Compound; Space group; Case; Functional; Remark; Result; lab value
corundum-type Mg4Ta2O9; P-3c1; -; r2SCAN+D3; -; static dielectric constant κ 12; static permittivity 11.5 (powder, microwave dielectric measurement)
zinc blende ZnSe; F-43m; -; rVV10; without LO-TO splitting; highest optical phonon frequency at Γ 193 1/cm; highest zone-centre phonon 207 cm⁻¹ (zincblende, Raman scattering)
B2 HfRu; -; -; revTPSS; -; unit-cell edge length a 3.210 Å; a = 3.225 Å (diffraction)
SrFe₁₂O₁₉ (strontium iron oxide); P6₃/mmc; -; PBE+U; -; "spin moment at the Fe site 3.87 μ_B; spin moment at the O site 0.38 μ_B"; -
alpha-TeO₂; -; -; HSE06; -; "unit-cell edge length a 4.868 Å; c 7.683 Å"; a = 4.81, c = 7.613 Å (paratellurite, tetragonal)
dimorphite (As₄S₃); -; -; vdW-DF3-opt2; -; "unit-cell edge length a 8.979 Å; b-axis length 7.927 Å; c 10.142 Å"; a = 11.21, b = 9.9, c = 6.58 Å (diffraction, on the paper's own axes)
LaNi₁₂B₆ (lanthanum nickel boride); Cmc2₁; -; rev-vdW-DF2; -; "unit-cell edge length a 9.571 Å; b-axis length 7.378 Å; c 11.039 Å"; a = 9.598, b = 7.414, c = 11.075 Å (diffraction, on the paper's own axes)
Na2ZnSn2S6; Fdd2; on the r2SCAN+rVV10 structure; QSGW; -; calculated electronic band gap 4.0 eV; band gap 2.71 eV (orthorhombic)
CsMnBr₃ (cesium manganese bromide); P6₃/mmc; -; r2SCAN+D4; -; "C33 43.7 GPa; C44 4.0 GPa; C66 10.1 GPa"; C33 39.3 GPa (single crystal, 298 K, ultrasonic phase comparison), C44 2.9 GPa (single crystal, 298 K, ultrasonic phase comparison)
Cr₂AlC MAX phase; P6₃/mmc; -; SCAN; -; "shear modulus (isotropic average) 134 GPa; Young's modulus (isotropic average) 319 GPa; aggregate Poisson's ratio 0.188; C11 355 GPa; C12 70.2 GPa; C13 84.9 GPa"; shear modulus 116 GPa (211 MAX phase), Young's modulus 278 GPa (polycrystal, 298 K, hot-pressed at 1400 C for 1 h), Poisson's ratio 0.2
ReB₄ (rhenium boride); P6₃/mmc; -; r2SCAN+rVV10; -; energy of cohesion 6.85 eV/atom; -
Li₂Pd₃B (lithium palladium boride); P4₃32; -; r2SCAN; -; volume per atom 13 Å³ per atom; volume 12.83 Å³/atom (diffraction)
diamond-cubic Ge; Fd-3m; -; rVV10; the same as without the splitting, since it has no polar mode; highest vibrational frequency at Γ including longitudinal-transverse optical splitting 262 1/cm; zone-centre LO phonon 9 THz (cubic)
ZnTe (zinc telluride); F-43m; -; B3LYP; -; calculated electronic band gap 2.0 eV; band gap 2.28 eV (zincblende, 300 K)
Ba₂V₄Te₃O₁₈; C2/c; -; PBE0; -; calculated Eg (direct) 5.11 eV; -
rhombohedral Cs₄PbBr₆; -; -; rev-vdW-DF2; -; "unit-cell edge length a 13.638 Å; c 17.257 Å"; a = 13.695, c = 17.303 Å (single crystal, single-crystal X-ray diffraction)